First-principles data

Formula	Space group	System	measured	Theory	Remark	Result
Al3RhCo2	Cmmm	-	-	PET-OMat-S (machine-learned potential)	-	E_f -0.74 eV per atom
Al3P2As	Imm2	-	-	LDA	-	lowest zone-center optical phonon frequency (negative if imaginary) 107.5 cm-1
AuAg3Se2	R32	uniaxially strained by +2% along [11-20]	unstrained AuAg3Se2 (I4132): volume 20.52 Å³/atom (diffraction)	HSE06	-	V/N 22.7 Å3/atom
InCrHf2	P4/mmm	-	-	PET-OMat-S (machine-learned potential)	-	Hill-averaged shear modulus GH 35.61 GPa; VRH-averaged elastic modulus E 96.15 GPa; second-order elastic constant C11 180.1 GPa; second-order elastic constant C12 77.30 GPa; second-order elastic constant C13 97.31 GPa; second-order elastic constant C33 102.6 GPa
ordered Hf0.75Zr0.25N	P4/mmm	-	-	PBEsol	-	theoretical bandgap 0.00 eV
InPt2CdBa	F222	-	-	PBEsol	-	crystal density 10.76 g/cm^3; ⟨dNN⟩ 2.838 angstrom; mean bond length at the Cd site for 4-fold coordination 2.766 angstrom
ordered Ba0.5Ca0.5InN	Imma	in the BaSrIn2N2 lattice	-	PBEsol	without LO-TO splitting	ω_max(Γ) 573 cm-1
CaRhNi	Imma	-	-	r2SCAN	-	theoretical bandgap 0.00 eV
W3Ta2CN4	P-6m2	-	-	LDA	doubtful: it includes the strain energy of another functional's geometry	E_f -0.74 eV per atom
CuMgNaF6	P312	-	-	SevenNet-l3i5 (machine-learned potential)	-	V/N 12.8 Å3/atom
PbHgCu2S4	I-42m	-	-	WC	-	V/N 22.1 Å3/atom
IrTi3Nb2	R-3m	in the Zr2Ti3Ir lattice	-	HISS	-	theoretical bandgap 0.00 eV